Computed values

We ran PBEsol on tetragonal CaMg4Pb2Ge (#123) and found that its average volume per atom is 26 Å³/atom.
When tetragonal Pt3Be (#123) is calculated with r²SCAN, the 300 K resistivity of 8-nm-wide square nanowires calculated with the r²SCAN functional is 10.7 μΩ cm.
When RbBr2 (I4/mmm) is calculated with DD-r2SCANH with spin-orbit coupling, the DD-r2SCANH minimum direct gap minus fundamental gap is 0.02 eV.
We ran PBEsol, Reuss's bound at 300 K on tetragonal BaAu2Si2 (#139) and found that its Reuss-averaged bulk modulus at 300 K (PBEsol) is 83.9 GPa.
When monoclinic HgAlS2 (#14) is calculated with DD-RSH-CAM with spin-orbit coupling, the calculated band-gap energy is 3.3 eV.
When orthorhombic Pb2MgSe3 (#44) is calculated with rev-vdW-DF2, the density is 7.00 g cm⁻³ and the energy relative to competing phases is 43 meV atom⁻¹.
We ran r2SCAN+U on monoclinic Li3NiMnO5 (#13) and found that its density is 4.30 g cm⁻³ and its energy relative to competing phases is 12 meV atom⁻¹.
When trigonal Mg2Ti4C3O3 (#164) is calculated with r²SCAN, the electrical resistivity at 300 K is 30 μΩ cm.
We ran HSE06 on hexagonal LiSrBi (#194) and found that its calculated band-gap energy is 1.1 eV.
We ran r²SCAN on orthorhombic LiCa2YO4 (#42) and found that its net magnetic moment μ is 0.0 μB/atom.
We ran r²SCAN on monoclinic NiTi2S4 (#12) and found that its largest local moment is 0.85 Bohr magnetons, its spontaneous magnetization is 0.02 T and its magnitude of the spin polarization at the Fermi level is 55 %.
When Ta5Ga3 (I4/mcm) is calculated with r²SCAN, the net magnetic moment μ is 0.0 μB/atom.
When cubic TaIr2Zn (#225) is calculated with PBE, the average volume per atom is 15 Å³/atom.
When TlCuHfSe3 (Cmcm) is calculated with HSE06, the calculated minimum direct energy gap is 1.29 eV and the calculated Eg (with SOC) is 1.20 eV.
When orthorhombic MgPdAl (#63) is calculated with r²SCAN, the net magnetic moment μ is 0.0 μB/atom.
Experiment gives SnS2 (P-3m1) a highest zone-centre phonon of 339 cm⁻¹ (single crystal, room-temperature far-infrared reflectivity). We ran r2SCAN+rVV10 on rhombohedral SnS2 (#166) (remark: without LO-TO splitting) and found that its ω_max(Γ) is 361 cm-1.